Calculated properties

compound  space group  system  functional  remark  result  expt.
HfSiO₄ (hafnium orthosilicate)  Ima2, no. 46  +1% uniaxial deformation along [100]  HSE06@PBE  -  calculated bandgap energy 6.16 eV  unstrained HfSiO4 (amorphous): band gap = 6.0 eV
B2 YZn  Pm-3m  -  PBEsol  -  average volume per atom 21.8 Å³ per atom  volume = 22.56 Å³/atom (diffraction)
InGaS2  P-6m2  -  PET-OMAD-S+D3(BJ) (machine-learned potential)  without LO-TO splitting  maximum zone-center phonon frequency (no LO-TO splitting) 337 cm⁻¹  -
Bi2FeAlO6  R3  -0.5% uniaxial strain along [0001]  PBEsol  not the ground state  mean transverse strain ε_trans 0.077 %  -
Ni₅Zn₄Ga  P4/m, no. 83  -  r2SCAN  -  average volume per atom 11.6 Å³ per atom  -
CsSrF₃ (cesium strontium fluoride)  Pm-3m, no. 221  -  PBEsol  -  electron band mass 0.46 mₑ  -
Na2SrSnO4  P-6m2  -  r2SCAN  doubtful: it includes the strain energy of another functional's geometry  formation energy per atom -1.96 eV per atom  -
MoFeAl  I4mm, no. 107  -  PBE  -  density of electronic states g(E) within roughly 0.2 eV on either side of the Fermi level 0.727 states/eV per atom; mean magnitude of the group velocity on the Fermi surface 2.951 10⁵ m/s  -
BaSnF₆ (barium hexafluorostannate)  R-3, no. 148  +0.75% (0001) biaxial strain  PBE  -  average volume per atom 16.0 Å³ per atom  -
LiPtCd₂  Fm-3m, no. 225  -  optB86b-vdW  -  average volume per atom 17.2 Å³ per atom  -
InGaN₂  R3m, no. 160  -  r2SCAN  -  lattice parameter a 3.360 Å; cell parameter along the c axis 16.59 Å; crystallographic density Dx 6.531 g cm⁻³; mean distance to the closest neighbouring atom 1.997 Å  -
W2V2S5Te3  Cm  -2.4% biaxial strain in the (100) plane  rev-vdW-DF2  doubtful  density of electronic states g(E) within roughly 0.4 eV on either side of the Fermi level 0.498 states/eV per atom  -